Calculated properties

When RbF3 in R-3m is calculated with r²SCAN+rVV10 (remark: without LO-TO splitting), the highest Γ-point phonon frequency is 473 cm-1.

When K2ThSb2 in P-3m1 is calculated with r²SCAN+rVV10 (remark: without LO-TO splitting), the highest Γ-point phonon frequency is 147 cm-1.

We ran r²SCAN+rVV10 on Na2CuP in Cmcm (remark: without LO-TO splitting) and found that its highest Γ-point phonon frequency is 378 cm-1.

When KPb2SbTe4 in C2/m is calculated with r²SCAN+rVV10 (remark: without LO-TO splitting), the highest Γ-point phonon frequency is 147 cm-1.

We ran r²SCAN+rVV10 on Rb2Hf3O7 in P2/m (remark: without LO-TO splitting) and found that its highest Γ-point phonon frequency is 836 cm-1.

We ran r²SCAN+rVV10 on NaCl (remark: without LO-TO splitting) and found that its highest Γ-point phonon frequency is 184 cm-1. Measurements on NaCl (Fm-3m) find a highest zone-centre phonon of 164 cm⁻¹ (film, far-infrared transmission).

We ran DFT-r2SCAN on BaBe2(PO4)2 in P21/c (remark: without LO-TO splitting) and found that its highest Γ-point phonon frequency is 1196 cm-1.

We ran DFT-r2SCAN on KIn(OH)4 in I-4 (remark: without LO-TO splitting) and found that its highest Γ-point phonon frequency is 3412 cm-1.

When KNaTiO3 in C2/c is calculated with DFT-r2SCAN (remark: without LO-TO splitting), the highest Γ-point phonon frequency is 806 cm-1.

When cubic NaClO3 is calculated with DFT-r2SCAN (remark: without LO-TO splitting), the highest Γ-point phonon frequency is 992 cm-1. Measurements on it find a highest zone-centre phonon of 984 cm⁻¹ (Raman).

When LaMgO(BO3) in Pnma is calculated with DFT-HSE06 (remark: without LO-TO splitting), the highest Γ-point phonon frequency is 1377 cm-1.

When 2H-WTe2 is calculated with r²SCAN+rVV10 (remark: without LO-TO splitting), the highest Γ-point phonon frequency is 247 cm-1.

We ran DFT-HSE06 on NaNbO2 in P63/mmc (remark: without LO-TO splitting) and found that its highest Γ-point phonon frequency is 715 cm-1.

When TeO2 in P21/c is calculated with r²SCAN+D4 (remark: without LO-TO splitting), the highest Γ-point phonon frequency is 782 cm-1. Experiment gives TeO2 (alpha-TeO2 tetragonal, P41212) a highest zone-centre phonon of 784 cm⁻¹ (single crystal, polarized Raman).

When KPd2O3 in R-3m is calculated with DFT-r2SCAN (remark: without LO-TO splitting), the highest Γ-point phonon frequency is 552 cm-1.

When Li2PbF4 in I422 is calculated with DFT-r2SCAN (remark: without LO-TO splitting), the highest Γ-point phonon frequency is 636 cm-1.

We ran r²SCAN+rVV10 on Tl2I3Br in P4/mmm (remark: without LO-TO splitting) and found that its highest Γ-point phonon frequency is 176 cm-1.

We ran DFT-r2SCAN on Cs2PdC2 in P-3m1 (remark: without LO-TO splitting) and found that its highest Γ-point phonon frequency is 1860 cm-1. Measurements on it find a highest zone-centre phonon of 1841 cm⁻¹ (powder, Raman).

We ran DFT-r2SCAN on Na2Sb(AsF6)F6 in R-3 (remark: without LO-TO splitting) and found that its highest Γ-point phonon frequency is 724 cm-1.

We ran r²SCAN+rVV10 on Na3PO4 in Pmn21 (remark: without LO-TO splitting) and found that its highest Γ-point phonon frequency is 1044 cm-1.

We ran DFT-r2SCAN on SrCa3Sb2O in Imm2 (remark: without LO-TO splitting) and found that its highest Γ-point phonon frequency is 373 cm-1.

We ran r²SCAN+rVV10 on β-BiI (remark: without LO-TO splitting) and found that its highest Γ-point phonon frequency is 132 cm-1. In the lab, BiI (C2/m) shows a highest zone-centre phonon of 115 cm⁻¹ (polarised Raman at room temperature).

We ran r²SCAN+rVV10 on ZrOF2·3H2O in Cmcm (remark: without LO-TO splitting) and found that its highest Γ-point phonon frequency is 3688 cm-1.

We ran DFT-r2SCAN on La17Sc15O48 in P-1 (remark: without LO-TO splitting) and found that its highest Γ-point phonon frequency is 666 cm-1.